Calculated properties

TaS₃ (No. 11); r2SCAN+rVV10; heat of formation -0.92 eV per atom
BiPt₂YPr₄ (No. 140); r²SCAN; atomic volume 28.8 Å^3/atom
CeLiRbO₃ (No. 63); HSE06; computed band-gap energy 4.25 eV
Ga₂Au₉Ag₄ (No. 157), slab: large; r²SCAN (remark: −1.53 eV on another face); r²SCAN adsorption energy of HCOO -0.61 eV
Zr₂Y₁₇N₂₁ (No. 123); r²SCAN; magnetization M 0.00 Bohr magnetons per atom
Zr2CdO (P63/mmc), (0001) surface; r²SCAN; vacuum work function 3.86 eV
Ta₂Mn₂La₃SrO₁₂ (No. 1); r²SCAN; elastic shear modulus 61 GPa; Young's modulus (Y) 163 GPa
NbAlSr₂O₆ (No. 225), neutral V_O center, in the oxygen-rich limit; r²SCAN; defect formation energy 6.89 eV
Sr₄GeSe₂ (No. 122); r²SCAN; elastic shear modulus 20 GPa; Young's modulus (Y) 46 GPa
B1 SrTe; an optimally tuned hybrid (PBE-based); tuned amount of Fock exchange in the short range 41.4 %; spread Ω of the Wannier function used in the optimal tuning 3.10 Å²
(1 0 0)-oriented Nd₅B₄C₄Se₂S₃ surface (No. 64); r2SCAN+rVV10; vacuum work function 5.26 eV
CaSrO₂ (No. 123); an estimate of Ce³⁺'s light (PBEsol ΔSCF and a learned potential's force constants); Ce(III) luminescence Stokes shift (est.) 0.50 eV; estimated PL linewidth of each Ce(III) doublet component at T = 300 K 284 meV
Th₅SrSb₃ (No. 139); r2SCAN+rVV10; area-weighted mean surface energy from the Wulff construction 0.85 J/m2; percentage area of the main crystallographic form in the equilibrium habit 47 %; flatness of the crystal's equilibrium form 2.04; elongation of the crystal's equilibrium form 1; sphericity of the Wulff shape 0.83; nanoparticle formation energy (size 5 nm) -0.556 eV per atom
TaBa₄N₄ (No. 2); r²SCAN; heat of formation -1.07 eV per atom
(0 0 1)-oriented Ga₃CuNi₂Y₆Lu₆Ge₆ surface (No. 11); RPBE; RPBE adsorption energy of N -0.97 eV
PdNi₇W₂ (No. 12), element: Pd; r²SCAN; surface energy of the most stable facet and termination 2.06 J/m2; work function of the most stable termination of the lowest-energy surface 4.95 eV; proportion of palladium on the lowest-energy crystal face as viewed from above 42 %